First-principles data

| formula | symmetry | case | functional | remark | E_form [eV per atom] | lab value |
|---|---|---|---|---|---|---|
| In2SnC | P63/mmc | - | optPBE-vdW | - | 0.64 | - |
| Au4MnTe4 | I-42m | - | SevenNet-0 (machine-learned potential) | doubtful: it relaxed to a cell whose proportions differ from the given one's by over 8% | -0.12 | - |
| calcium sulfate | I41/a | - | SevenNet-l3i5 (machine-learned potential) | - | -2.14 | CaSO4 (anhydrite, Cmcm): formation enthalpy -1434.5 kJ/mol (298 K) |
| Cu3InSnBi | R3 | - | LDA | doubtful: it includes the strain energy of another functional's geometry | 0.20 | - |
| Au3Cu | Pmmn | - | HSE06 | - | -0.03 | Au3Cu (phase not stated): formation enthalpy -0.0417 eV/atom (298 K) |
| Ca2FePtO6 | R-3 | - | r²SCAN | - | -1.97 | - |
| Zr2BC | Cmcm | - | PBEsol | - | -0.86 | - |
| Nb2VC | P63/mmc | - | r²SCAN | - | -0.27 | - |
| Ir2AgPt3Ni2Al8 | Amm2 | - | r²SCAN | - | -0.78 | - |
| TiRhPtCu | Pmmm | - | HSE06 | - | -0.80 | - |
| TaCu | Cmcm | - | LDA | doubtful: it includes the strain energy of another functional's geometry | 0.10 | - |
| BaPtSi | P213 | - | OFR2 | doubtful: it includes the strain energy of another functional's geometry | -1.02 | - |
| Rh10SiGe5 | Pm | - | PBEsol | - | -0.55 | - |
| Hg5SnSe4Te2 | Pmm2 | - | LDA | doubtful: it includes the strain energy of another functional's geometry | -0.04 | - |
| Au2HgSnSSe3 | Cm | - | r²SCAN | - | -0.17 | - |
| In2ZrI6 | R-3 | - | LAK | doubtful: it includes the strain energy of another functional's geometry | -1.07 | - |
| ScGe3S6H3 | R3m | - | r²SCAN | - | -0.28 | - |
| RuCo6Ag3 | P3m1 | - | optPBE-vdW | doubtful: it includes the strain energy of another functional's geometry | 0.25 | - |
| SrLuF5 | Immm | - | HSE06 | - | -4.12 | - |
| Ge2Bi2Te5 | P1 | P1 order with 56% unlike pairs | PBEsol | - | -0.11 | Ge2Bi2Te5 (P-3m1): formation enthalpy -210 kJ/mol (powder, 298 K, EMF of concentration cells) |
| LiNi5 | P-62m | - | MACE-MPA-0 (machine-learned potential) | - | 0.02 | - |
| W2NbGe2 | P4/mbm | - | r²SCAN | - | 0.18 | - |
| Nb2Sn3S3Se7 | P3m1 | - | rev-vdW-DF2 | - | -0.56 | - |
| Y2Au4In3 | P-3m1 | - | BLYP | doubtful: it includes the strain energy of another functional's geometry | -0.53 | - |